## film of SnS2(0001) on HfSe2(0001)
r2SCAN+rVV10 results
ideal work of separation (W_sep): 0.292 J m⁻²
shortest nearest-neighbour distance across the interface: 3.75 Å
interface dipole barrier: 0.0125 eV

## F-43m ZnS(110) on I41/amd TiO2(112), fit 3
r2SCAN+rVV10 results
ideal work of separation (W_sep): 0.683 J m⁻²
shortest nearest-neighbour distance across the interface: 2.04 Å
interface dipole barrier: 0.362 eV

## Im-3m Mo(100) on P4/mmm TaRu(110), fit 4
r2SCAN+rVV10 results
ideal work of separation (W_sep): 5.56 J m⁻²
shortest nearest-neighbour distance across the interface: 2.57 Å
contact potential difference: -0.491 eV

## Ti6BeGe2 (space group P-62m, hexagonal)
r2SCAN meta-GGA results
crystal density: 5.20 g/cm³
formation energy ΔEcp relative to the most competing phases: 4 meV atom⁻¹
density of states at the Fermi level: 0.65 per eV per atom

## NaF(100)/Zr3N4(100) interface
r2SCAN+rVV10 with HSE06 band edges results
VBO (film relative to the substrate): -4.86 eV
CBO (film relative to the substrate): 2.02 eV

## film of PtSe2(0001) on AlGaN2(110) [wurtzite (10-10)]
r2SCAN+rVV10 results
remark: this method failed a lab check: work of separation
ideal work of separation (W_sep): 0.560 J m⁻²

## Ga0.875In0.125N/Ga0.5Al0.5N heterojunction grown on GaN(0001)
HSE06 with spin–orbit coupling results
CBO (second layer relative to the first layer): 0.907 eV
theoretical band gap Eg of the first layer: 2.75 eV
theoretical band gap Eg of the second layer: 4.12 eV

## V4CN (space group P-3m1, trigonal)
r2SCAN+rVV10 results
formation energy ΔEcp relative to the most competing phases: 38 meV atom⁻¹
density of states at the Fermi level: 0.57 per eV per atom

## film of CdBr2(0001) [4H polytype] on InSe(0001) (P63/mmc)
r2SCAN+rVV10 results
ideal work of separation (W_sep): 0.229 J m⁻²
shortest nearest-neighbour distance across the interface: 3.90 Å
interface dipole barrier: -0.0615 eV

## V(110) in contact with MgF2(101)
r2SCAN+rVV10 with HSE06 band edges results
n-type Schottky barrier: 2.82 eV

## α-Ta2C (space group P-3m1)
r2SCAN meta-GGA results
cell volume per atom: 13.8 A^3/atom
experiment: volume = 13.77 Å³/atom (293 K, diffraction)

## ErPt6Ga (space group P4/mmm, tetragonal)
r2SCAN meta-GGA results
crystal density: 18.38 g/cm³
formation energy ΔEcp relative to the most competing phases: 15 meV atom⁻¹
density of states at the Fermi level: 0.68 per eV per atom